VO₂F in Pmmn
functional: r²SCAN+rVV10
formation energy: -2.60 eV atom⁻¹

UO₂(OH)₂·H₂O in Cm
functional: r²SCAN+rVV10
V/N: 11.7 Å^3/atom

Cs₃Bi in Fm3̄m
functional: DFT (PBE)
V/N: 53.7 Å^3/atom

Ta₂Be₃Sb in P6₃/mmc
functional: r2SCAN meta-GGA
magnetization M: 0.00 μB per atom

RbYS2 in P4/nmm
functional: r²SCAN+rVV10
volumetric mass density: 3.68 g/cm³
decomposition energy (negative if stable): 275 meV per atom
cohesive energy E_c: 4.74 eV atom⁻¹

BaCd(SO₄)₂ in C2/c
functional: HSE06 hybrid DFT
formation energy: -1.89 eV atom⁻¹

Co3Al3Cr2O12 in R3
functional: r²SCAN+U
incompressibility: 241 GPa

Li3HS in P63/mmc
functional: DFT (PBE)
V/N: 13.9 Å^3/atom

BaZr(BO₃)₂ in R3̄c
functional: r2SCAN meta-GGA
shear modulus of elasticity: 35.8 GPa
modulus of elasticity in tension: 96 GPa

ScZr₃Co₂ in Cmme
functional: r2SCAN meta-GGA
formation energy: -0.15 eV atom⁻¹

Yb₂O₃ in C2/m
functional: r2SCAN meta-GGA
formation energy: -3.42 eV atom⁻¹
experimental value: Yb2O3 (Ia-3): formation enthalpy = -1815.3 kJ/mol (298 K)

MnRhZn₂ in Fm3̄m
functional: r2SCAN meta-GGA
max. atomic moment: 3.83 μB
magnetization: 0.00 T
absolute spin polarisation at the Fermi level: 0.0 %
energy of the lowest non-ferromagnetic order relative to the ferromagnetic state: -53 meV per magnetic atom

Na2PtBi in F-43m
functional: HSE06 hybrid DFT
volumetric mass density: 8.99 g/cm³

Eu2HBr4 in R-3m
functional: r2SCAN meta-GGA
V/N: 28.6 Å^3/atom

K2MnO2 in Immm
functional: r2SCAN meta-GGA
decomposition energy (negative if stable): 53 meV per atom

FeRh2S4 in Fd-3m
functional: r2SCAN meta-GGA
volumetric mass density: 5.38 g/cm³
cohesive energy E_c: 4.50 eV atom⁻¹

BaI₂O₆ in C2/c
functional: DFT (PBE)
V/N: 19.8 Å^3/atom

perovskite SrCoO₃
functional: r2SCAN meta-GGA
magnetization M: 0.57 μB per atom
experimental value: saturation moment per atom = 0.5 μB (cubic perovskite)

B33 ZrCo
functional: r2SCAN meta-GGA
magnetization M: 0.00 μB per atom

Fe₂AsF₃ in P1̄
functional: r²SCAN+U
V/N: 17.8 Å^3/atom

orthorhombic carnegieite NaAlSiO₄
functional: r2SCAN meta-GGA
ion-clamped dielectric constant (r²SCAN): 2.32

PrPtSi in I4₁md
functional: DFT (PBE)
volumetric mass density: 9.22 g/cm³
decomposition energy (negative if stable): -79 meV per atom
electronic DOS g(E_F): 0.75 per eV per atom

KMnCl3 in P4/mbm
functional: r²SCAN+U fit to orders, Monte Carlo
antiferromagnetic ordering temperature T_N by total-energy mapping: 85 K
experimental value: KMnCl3 (Pnma): Néel temperature = 100 K (roughly)

KBCl₄ in Ama2
functional: DFT (PBE)
magnetization M: 0.00 μB per atom

NaPF₆ in R3̄
functional: DD-r²SCANH
smallest vertical gap relative to the band gap E_g, both from DD-r2SCANH: 0.04 eV

LaCuOS in P4/nmm
functional: DFT (PBE)
formation energy: -2.04 eV atom⁻¹

LiMgFeF₆ in P4̄2₁m
functional: r²SCAN+U
max. atomic moment: 4.03 μB
magnetization: 0.00 T
energy of the lowest non-ferromagnetic order relative to the ferromagnetic state: -58 meV per magnetic atom

NaMnVO₄ in Cmcm
functional: r²SCAN+U
V/N: 12.4 Å^3/atom
experimental value: NaMnVO4 (Pnma): volume = 12.49 Å³/atom (293 K, diffraction)

Fr₃Bi₂Cl₉ in R3m
functional: r²SCAN+rVV10
V/N: 33.1 Å^3/atom

BaI₂ in P6̄2m
functional: HSE06+D3
formation energy: -2.10 eV atom⁻¹
experimental value: BaI2 (PbCl2 type, Pnma): formation enthalpy = -144 kcal/mol (298 K)

RbFeCl₄ in P2₁
functional: r²SCAN+U+rVV10
volumetric mass density: 2.73 g/cm³

BaCaBe4N4 in P4/mcc
functional: r²SCAN+rVV10
formation energy: -1.21 eV atom⁻¹